Calculated properties

compound, space group, system, theory, result, observed
ZnLa2N2, "I4/mmm, tetragonal", lattice fixed to that of MgLa2N2, r2SCAN+D3(BJ), computed band gap 0.0 eV, -
W2AlC, "P63/mmc, hexagonal", "-2.25% equibiaxial strain in (10-10), other strain components zero", r2SCAN+D3(BJ), "density of states within about 0.2 eV of the Fermi level 0.593 states/eV per atom; energy relative to the unstrained cell 25.44 meV/atom; mean in-plane stress, positive in tension -14.89 GPa", -
TiAgGa, "Amm2, orthorhombic", -, HSE06 hybrid DFT, volume 16 Å³ per atom, -
SeO2, "Ama2, orthorhombic", -, PET-OMAD-S (machine-learned potential), volume 15 Å³ per atom, "SeO2 (P42/mbc): volume 14.65 Å³/atom (173 K, diffraction)"
ScTa3Zr2, "P-62m, hexagonal", -, r2SCAN meta-GGA, lowest optical phonon at the zone centre (negative if imaginary) -26.91 cm⁻¹, -
Bi2InO4F, C2/m, -, DFT-LDA, mean electron effective mass 0.46 electron masses, -
AgBrCl, "P21/m, monoclinic", [010] axis strained uniaxially by +2%, r2SCAN+D3(BJ), lattice constant a 6.653 Å; lattice constant b 3.726 Å; lattice constant c 6.904 Å; density 4.794 g/cm³; mean distance to the nearest neighbour 2.524 Å; shortest distance from Cl to its first shell of neighbours 2.489 Å, -
AcCuF6, "C2/m, monoclinic", under an applied pressure of 10 GPa, SCAN+rVV10, largest spin moment on one atom 1.213 μB, -
Zr2PdN, R-3m, -, DFT (PBEsol), "resistivity times mean free path, ρλ (in the basal plane) 10.12 10⁻¹⁶ Ω m²; Poisson's ratio (Hill average) 0.352; longitudinal speed of sound in a polycrystal 5.534 km/s; transverse speed of sound in a polycrystal 2.643 km/s; elastic Debye temperature 356.0 K", -
SrZnGa, "P63/mmc, hexagonal", -, PET-OMat-S (machine-learned potential), formation energy -0.4 eV per atom, -
MgPt, "P4/mmm, tetragonal", -, HSEsol, density of states within about 0.2 eV of the Fermi level 0.172 states/eV per atom, -
inverse perovskite Ti3InN, -, -, HSE06 hybrid DFT, volume 14 Å³ per atom, -
AgCuMgSnTe4, "I-4, tetragonal", -, MACE-MPA-0 (machine-learned potential), volume 33 Å³ per atom, -
CaLa2SnN, "P4/mmm, tetragonal", -, vdW-DF, density of states within about 0.4 eV of the Fermi level 0.523 states/eV per atom, -
Hf2Co4AgAu, "I4/mmm, tetragonal", -, PET-OMat-S (machine-learned potential), volume 14 Å³ per atom, -
TaNiCo4, "F-43m, cubic", -, r2SCAN meta-GGA, density 11.05 g/cm³; mean distance to the nearest neighbour 2.462 Å; lattice constant a 6.587 Å; mean distance from the Ta site to its 16 nearest neighbours 2.761 Å, -